Computed values

Calculations on ordered GeS₁.₅Se₀.₅ [P3m1, #156] with rSCAN (remark: doubtful: it includes the strain energy of another functional's geometry) yield a formation energy per atom of -0.2 eV per atom.
With LDA (VWN), we obtain for AlInO₃ [Pm3̄m, #221] (external pressure of 2 GPa) a near-Fermi-level density of states (DOS, window half-width ≈ 0.2 eV) of 0.271 states/eV per atom.
In the lab, NiSi (Pnma) shows a volume of 12.09 Å³/atom (diffraction). Calculations on B31 nickel monosilicide with GFN1-xTB (tight binding) (remark: doubtful: it relaxed to a cell whose proportions differ from the given one's by over 8%) yield an atomic volume of 14 Å^3/atom.
Calculations on KV2F7 [Cmmm] with PBE+U yield a lattice parameter a of 6.384 Å, a b of 10.46 Å and a c-axis length of 4.024 Å.
In experiments on RuO2 (P42/mnm) at ambient pressure, the volume is 10.46 Å³/atom (diffraction). With WC, we obtain for RuO2 [P42/mnm] (at 9 GPa) an atomic volume of 10 Å^3/atom.
When unstrained AlP (zincblende, F-43m) is measured, the zone-centre TO phonon is 439.4 cm⁻¹ (single crystal). Calculations on aluminium phosphide [Fm3̄m, #225] (at the lattice parameters of AlAs) with r2SCAN meta-GGA (remark: without LO-TO splitting) yield a highest-frequency Γ mode without LO–TO splitting of 70 cm-1.
Calculations on a sheet of gallium(II) selenide (uniaxially strained by -1% along a shortest lattice vector) with HSE06@PBE yield a calculated energy gap of 2.7 eV.
Calculations on VTaP₂ [Pmm2, #25] with DFT (PBE) yield a near-Fermi-level density of states (DOS, window half-width ≈ 0.2 eV) of 0.258 states/eV per atom.